- Pb3CdSSe3 in P4mm, (001) plane strained biaxially by +0.5%: PET-OMat-S (machine-learned potential) strain energy per atom 0.511 meV atom⁻¹, mean biaxial stress (tension positive) 0.581 GPa
- Mg2BiSbN4 in Pmn2_1: HSE06 density 6.053 g/cc, mean NN distance 2.047 angstrom, a-axis length 7.624 angstrom, b-axis length 5.793 angstrom, c 5.408 angstrom, avg. NN distance at the Bi site (4 neighbors) 2.346 angstrom
- Ba2ScFeO6 in P4/mmm, ↑↑↓ spin order: BLYP (remark: doubtful) energy relative to the FM-initialized state 53.92 meV per Fe atom
- SnGeSSe3 in P21/m: r2SCAN+D3(BJ) conduction-band effective mass 0.37 mₑ
- InGaPAs in Pmm2, (001) plane strained biaxially by +1.6%: HSE06 a-axis length 4.140 angstrom, b-axis length 4.148 angstrom, c 17.19 angstrom, density 4.901 g/cc, mean NN distance 2.484 angstrom, shortest bond length from In to its first coordination sphere 2.553 angstrom
- Rb2AgBr7 in I4/mmm: MS-PBEl (remark: doubtful: it includes the strain energy of another functional's geometry) enthalpy of formation -0.83 eV per atom
- Mo2Co5NiAl4 in I4/mmm: PBEsol (remark: without LO-TO splitting) highest Γ-point phonon frequency 413 cm⁻¹
- In5GaSb6 in P3m1: r²SCAN density 5.558 g/cc, mean NN distance 2.793 angstrom, a-axis length 4.575 angstrom, c 22.65 angstrom, avg. NN distance at the Sb site (4 neighbors) 2.812 angstrom
- B6NP5 in Pmm2: r²SCAN energy at which optical absorption first reaches 10 per micrometre 3.763 eV, reflectivity at 589 nm 26.34 %, 589 nm refractive index 3.108, k (589 nm) 0.028, 193 nm refractive index 4.175, k (193 nm) 2.865
- HgMg4Se2Te3 in R3m, +1.6% uniaxial deformation along [11-20], cell otherwise fixed: r²SCAN conduction-band effective mass 0.15 mₑ
- ScNbN2 in P-6m2: BLYP (remark: doubtful: it includes the strain energy of another functional's geometry) enthalpy of formation -1.68 eV per atom
- TbPdAl5 in P4/mmm: r²SCAN bulk modulus 96 GPa
- Fe5Si in P-62m: r²SCAN (remark: doubtful) volume per atom 11.7 Å^3/atom
- MnTe in P6_3/mmc, (0001) plane strained biaxially by +1%: PBEsol volume per atom 21.7 Å^3/atom [measured: unstrained MnTe (P63/mmc): volume 24.89 Å³/atom (diffraction)]
- COTe in R3m, under 1 GPa pressure: HLE17 directionally averaged hole effective mass (harmonic mean) 1.751 mₑ
- Ni2CuSn in Fm-3m, uniaxial strain ε = +1% along [110]: PBEsol volume per atom 12.8 Å^3/atom [measured: unstrained Ni2CuSn (Fm-3m): volume 13.05 Å³/atom (diffraction)]
- Sn3S in Pmm2: LDA (remark: doubtful) electronic density of states near the Fermi level (within about 0.2 eV) 0.401 states/eV per atom, mean Fermi velocity ⟨vF⟩ 7.100 10⁵ m/s
- Zr2IrAu in Pmc2_1: PBEsol enthalpy of formation -0.74 eV per atom
- In4NAs3 in P3m1, uniaxial strain ε = +1% along [0001]: r²SCAN volume per atom 25.2 Å^3/atom
- RbLiH2Br2Cl2 in C2, uniaxial strain ε = -1.2% along [010]: HSE06 conduction-band effective mass 0.44 mₑ
- orthorhombic WB, (001) plane strained biaxially by +2.4%: HSE03 volume per atom 10.6 Å^3/atom [measured: unstrained WB (I41/amd): volume 10.27 Å³/atom (diffraction)]
- beta-tin Si in I41/amd: PBEsol+D3 volume per atom 14.9 Å^3/atom [measured: Si (Fd-3m): volume 20.02 Å³/atom (300 K, diffraction)]
- wurtzite ZnPo: HSE06 theoretical band gap 0.46 eV
- FePt4Zn in P4/mmm, -4.5% (001) biaxial strain, out-of-plane dimension fixed: SCAN+rVV10 net spin moment 0.60 μB per atom